Within DFT-PBEsol, Zn$_2$Si$_2$P$_3$Sb (C2) is found to have a theoretical lowest direct bandgap of 0.793 eV.

Within DFT-r2SCAN, NbNi$_2$Fe (P4/mmm) is found to have a magnetic moment of 0.54 μB/atom.

Ca$_3$In$_3$Si$_2$TaO$_{14}$ (P321) (in the Ca$_3$Ga$_3$Si$_2$TaO$_{14}$ lattice) was studied in DFT-r2SCAN (remark: doubtful), where its hole eff. mass (directional harmonic avg.) equals 1.279 m0.

Zr2CoNiSi2 (C2/m) (+0.75% uniaxial strain along [100]) was studied in PET-OMat-S (machine-learned potential), where its atomic volume equals 15.0 A^3/atom.

Within DFT-r2SCAN, a freestanding sheet of WMo$_2$S$_6$ (isotropic in-plane strain of +4.5%) is found to have a CBM depth below vacuum of 5.10 eV.

Within PET-OMat-S (machine-learned potential), TaPt$_3$ (Pm$\bar{3}$m) is found to have an atomic volume of 15.9 A^3/atom. Experiment gives TaPt3 (Pmmn) a volume of 15.39 Å³/atom (diffraction).

Within DFT-r2SCAN, Ta$_3$Cu$_5$ (P4/mmm) (under biaxial strain of +1.6% in the (001) plane) is found to have a density of states within about 0.2 eV of the Fermi energy of 0.882 states/eV per atom and a mean in-plane stress σ$_∥$ (positive = tensile) of 2.268 GPa.

Within DFT-r2SCAN, Li$_2$NiIn (F$\bar{4}$3m) is found to have an elastic constant C$_{44}$ of 48.88 GPa, a Poisson's ratio ν$_H$ in the Hill approximation of 0.289, a longitudinal wave velocity of the polycrystalline aggregate of 4.372 km/s, a transverse elastic wave velocity in the polycrystal of 2.380 km/s and a θ$_D$ from elastic constants of 323.1 K.

Within DFT-PBEsol, chalcopyrite AgInTe$_2$ (at a pressure of 3 GPa) (remark: doubtful: the gap is so narrow that the bands may be inverted) is found to have a hole eff. mass (directional harmonic avg.) of 0.067 m0.

Within GLLB-SC, Ba2BiTaO6 (C2/m) (remark: doubtful) is found to have a hole eff. mass (directional harmonic avg.) of 0.464 m0.

Within DFT-r2SCAN, Ir8Ni (I4/mmm) (+2% biaxial strain in the (110) plane, other dimensions held) is found to have a mean nearest-neighbour (NN) spacing of 2.718 Å, a shortest Ir nearest-neighbour distance of 2.715 Å and a largest Ir–ligand distance in the first coordination shell of 2.773 Å.

PbSnBeSe$_3$ (P2$_1$/m) was studied in DFT-HSE06, where its ⟨d⟩ from the Be site to its 4 NNs equals 2.289 Å.

SrAl$_2$PbO$_6$ (R32) was studied in DFT (LDA) (remark: doubtful: the gap is so narrow that the bands may be crossed or inverted), where its theoretical bandgap energy equals 0.03 eV.

CrCo$_3$S$_4$ (P$\bar{4}$3m) was studied in v2-sregTM (remark: doubtful: the average over energy may be far from the value at the Fermi level itself, and can even change the other way), where its density of states within about 0.2 eV of the Fermi energy equals 0.885 states/eV per atom.

Cs$_2$InI$_5$ (P4/mmm) was studied in DFT-r2SCAN, where its theoretical lowest direct bandgap equals 1.114 eV.

Within PET-OMAD-S (machine-learned potential), Pd$_5$Al (Pmmn) is found to have an atomic volume of 14.3 A^3/atom.

Within DFT-r2SCAN, Zr$_6$RuSe (P$\bar{1}$) is found to have a theoretical density of 6.906 g/cc, a mean nearest-neighbour (NN) spacing of 2.604 Å, a cell length a of 5.362 Å, a unit-cell edge length b of 5.922 Å, a lattice constant c of 6.023 Å and a ⟨d⟩ from the Se site to its 6 NNs of 2.616 Å.

Ca$_2$NiLi$_3$Ga$_4$ (P$\bar{4}$m2) was studied in DFT-PBEsol, where its lowest ω$_{opt}$(Γ) (< 0 if imaginary) equals 50.80 cm^-1.

Within SevenNet-l3i5 (machine-learned potential), CdGeTeO$_6$ (P312) is found to have a Hill shear modulus of 46.58 GPa, a Hill Young's modulus E$_H$ of 122.5 GPa, an elastic constant C$_{11}$ of 243.7 GPa, an elastic constant C$_{12}$ of 117.0 GPa, an elastic constant C$_{13}$ of 57.81 GPa and an elastic constant C$_{33}$ of 124.4 GPa.

CdSnSb2 (Pmm2) was studied in DFT (LDA) (remark: doubtful: it includes the strain energy of another functional's geometry), where its total-energy difference E − E(ordered I$\bar{4}$2d) equals 13.19 meV atom⁻¹.

Within HISS, A15 Nb3Al (Pm-3n) (-1.5% uniaxial strain along [001], other dimensions held) (remark: doubtful: the cell isn't fully relaxed) is found to have a density of states within about 0.2 eV of the Fermi energy of 0.782 states/eV per atom, an E$_{strained}$ − E$_{unstrained}$ of -1.148 meV atom⁻¹ and an axial stress under uniaxial loading (tensile positive) of -1.444 GPa.

Within DFT-r2SCAN, Cd$_2$MgWO$_6$ (P2$_1$/c) (in the Ca$_2$MgWO$_6$ lattice) is found to have a mean nearest-neighbour (NN) spacing of 2.018 Å and a ⟨d⟩ from the Cd site to its 8 NNs of 2.494 Å.

Within LMBJ, CO$_2$ (Cmce) (at a pressure of 4 GPa) is found to have a theoretical lowest direct bandgap of 9.719 eV.

Within DFT-PBEsol, FeMn (Pmma) (remark: doubtful) is found to have a density of states within about 0.2 eV of the Fermi energy of 1.165 states/eV per atom and a Fermi-surface average of v$_F$ of 3.096 10⁵ m/s.